Calculated properties

Y<sub>2</sub>O<sub>2</sub>(O<sub>2</sub>) in C2/m, #12 by r2SCANh, of the electrons alone, at long wavelengths => n<sub>max</sub> − n<sub>min</sub> 0.122, index of refraction (n) 1.924
YMg<sub>2</sub>In<sub>3</sub> in Cmmm, #65, (1 5 1) surface by DFT-r2SCAN => vacuum work function 3.70 eV
AlGeTe3 in P-31m by r2SCAN with the gap of HSE06, with independent particles => 193 nm k value of the film 2.55, refractive index n of the film at 193 nm 1.78
KPr<sub>3</sub>Te<sub>4</sub> in P6<sub>3</sub>/mmc, #194 by r2SCAN+rVV10 (remark: 4f moments left out) => net magnetic moment μ 0.00 μ_B/atom
V<sub>4</sub>CN in C2/m, #12 by DFT-r2SCAN => ρ<sub>calc</sub> 6.01 g/cm^3, formation energy with respect to competing phases 28 meV atom⁻¹, cohesive energy 5.99 eV atom⁻¹, density of states at the Fermi level 0.57 per eV per atom
Na<sub>2</sub>Pd<sub>6</sub>P in Fm-3m, #225, (1 1 1) surface by DFT-r2SCAN => vacuum work function 4.24 eV
Mg<sub>5</sub>ZnO<sub>6</sub> in C2/m, #12 by DFT-HSE06 => theoretical minimum direct band gap 5.89 eV
AlTi<sub>4</sub>N<sub>3</sub> in P6<sub>3</sub>/mmc, #194 by r2SCAN, with independent particles => 365 nm k value of the film 2.07, refractive index n of the film at 365 nm 1.81
Cs<sub>2</sub>KTa(O<sub>2</sub>)<sub>4</sub> in I-42m, #121 by DFT-r2SCAN => shear modulus μ 8 GPa, Young's modulus 23 GPa
Ca<sub>3</sub>Lu<sub>4</sub>O<sub>9</sub> in R3, #146 by DFT-r2SCAN => heat of formation -3.52 eV atom⁻¹
NiIn4Sn4 in Cmmm by r2SCAN+rVV10 => atomic volume 24.6 Å3/atom
CdAlSbSe in R3m, #160 by DFT-HSE06 => theoretical bandgap energy 1.24 eV
proustite Ag<sub>3</sub>AsS<sub>3</sub> by DFT-HSE06 => atomic volume 22.7 Å3/atom [experimental value: volume = 20.98 Å³/atom (diffraction)]
K<sub>3</sub>Al<sub>2</sub>(PO<sub>4</sub>)<sub>3</sub> in Pna2<sub>1</sub>, #33 by r2SCAN+rVV10 => net magnetic moment μ 0.00 μ_B/atom
Gd<sub>2</sub>SnI<sub>2</sub> in R-3m, #166, (0001) surface by r2SCAN+rVV10 => ionization potential (IP) 4.37 eV
Y<sub>2</sub>CO in R-3m, #166 by DFT-r2SCAN => incompressibility 139 GPa
Ba<sub>4</sub>Nb<sub>25</sub>O<sub>40</sub> in P2/m, #10, (0 0 1) surface by DFT-r2SCAN => surface energy γ 0.70 J/m2
AgCdGaTe<sub>3</sub> in Cc, #9, temperature: 300, bands: hse06, carriers: electrons, doping: 19 by derived from HSE06 and from r2SCAN's bands fitted to HSE06's (with spin-orbit coupling) => theoretical energy gap including spin-orbit interaction 0.92 eV
Mo<sub>2</sub>SbAs<sub>3</sub>O<sub>12</sub> in Pm, #6 by phonons at Γ and the response to a field (r2SCAN) => DC dielectric constant specified in the AMSET settings 12.1, effective polar optical phonon energy 73 meV
LiLa<sub>3</sub>Al<sub>2</sub> in P-3m1, #164 by DFT-r2SCAN => second-highest principal plasma energy divided by the highest 1, α<sub>sol</sub> (flat surface) 42 %, visible light transmittance of a film 200 nm thick 0.00 %, −ε′/ε″ (555 nm) 0.14, reflectance at 555 nm 56 %, 555 nm reflectivity contrast between light polarizations 4 points
Ni<sub>3</sub>In<sub>7</sub> in Im-3m, #229 by DFT-r2SCAN => phonon mean free path at which the normalized cumulative κ<sub>L</sub> reaches 0.5 (BTE with r2SCAN, T = 300 K) 31.1 nm, 4-phonon to total scattering rate ratio for heat-carrying modes (phonon BTE, r2SCAN, 300 K) 9.5 %, lattice thermal conductivity enhancement on isotopic purification at 300 K (r2SCAN) 0.1 %
FeSi-type RuSi in P2<sub>1</sub>3, #198 by DFT-r2SCAN => high-frequency dielectric constant ε<sub>∞</sub> (r2SCAN) 34.24
stannite-type Cu<sub>2</sub>CdSiTe<sub>4</sub> by DFT-r2SCAN => atomic volume 27.9 Å3/atom
Sc6ReO12 in R-3 by r2SCANh => heat of formation -3.43 eV atom⁻¹
LiCl in P63mc by AMSET without the carriers' screening of phonons (r2SCAN's bands fitted to HSE06's, with spin-orbit coupling) => relative contribution of polar optical phonons to hole scattering in the pure crystal at 600 K 84 %, best-to-worst-axis S²σ ratio at 600 K from AMSET, at the hole concentration that maximises the best-axis S²σ 1.2, p-type PF_max (AMSET, best axis, 600 K) 2.7 μW/(cm K²), p-type conductivity at p = 10¹⁹ cm⁻³ and 600 K (AMSET) 1 S/cm, AMSET carrier mobility at a p-type doping level of 10¹⁹ cm⁻³ and T = 600 K 1 cm²/Vs
CaNb<sub>2</sub>O<sub>4</sub> in Pbcm, #57, temperature: 300, mass of: Nb, mass: 45.0 by Boltzmann equation in the hybrid HSE06, with Nb's mass set to 45 => HSE06 Boltzmann-transport mean phonon thermal conductivity at 300 K with mass substitution on one element 23.86 W/(m·K), largest principal value of the HSE06 BTE lattice thermal conductivity tensor at 300 K after mass substitution on one element 31.84 W/(m·K), HSE06 Boltzmann-transport lattice thermal conductivity κ<sub>l</sub> along the poorest-conducting direction at 300 K after mass substitution on one element 11.06 W/(m·K), lattice thermal conductivity anisotropy ratio κ<sub>max</sub>/κ<sub>min</sub> at 300 K (BTE, HSE06, one element's mass changed) 2.88, average isotopically pure lattice thermal conductivity at 300 K (BTE, HSE06, atomic mass of one element changed) 24.37 W/(m·K), HSE06-BTE average phonon linewidth normalized by frequency at 300 K with mass substitution on one element 0.57 %
chalcopyrite-type ZnSnP<sub>2</sub> by AMSET without the carriers' screening of phonons (r2SCAN's bands fitted to HSE06's, with spin-orbit coupling) => n-type Seebeck coefficient S (10¹⁹ cm⁻³, 300 K, AMSET) -108 μV K⁻¹, polar optical phonon scattering rate of electrons in the pure crystal at 300 K 4.7 per ps, relative contribution of polar optical phonons to electron scattering in the pure crystal at 300 K 93 %, n-type electrical conductivity from AMSET at a carrier density of 10¹⁹ cm⁻³ and T = 300 K 894 S/cm
BiMg<sub>2</sub>MnO<sub>6</sub> in P1, #1 by Boltzmann equation in r2SCAN+U => wave-like tunneling fraction of the lattice thermal conductivity at 300 K from the Boltzmann transport equation with r2SCAN+U 4.00 %, r2SCAN+U average phonon linewidth-to-frequency ratio at 300 K 1.4 %
Ca<sub>2</sub>Au<sub>10</sub>Bi<sub>3</sub> in R3m, #160, (10-11) surface by r2SCAN+rVV10 (remark: perhaps lowered by a distortion) => surface energy γ 1.02 J/m2
CaRuO4 in Pbcn, gap: own, wavelength: 248, period: 100, width: 30, height: 150 by Meep, on r2SCAN => wire-grid polarizer extinction ratio at 248 nm 17.2 dB, wire-grid transmission for the passed polarisation at 248 nm 53 %
C1b MnNiSb, (3 3 1) surface by DFT-r2SCAN => surface energy γ 1.36 J/m2
NaTaN2 in R-3m, (10-17) surface by r2SCAN+rVV10 => surface energy γ 1.27 J/m2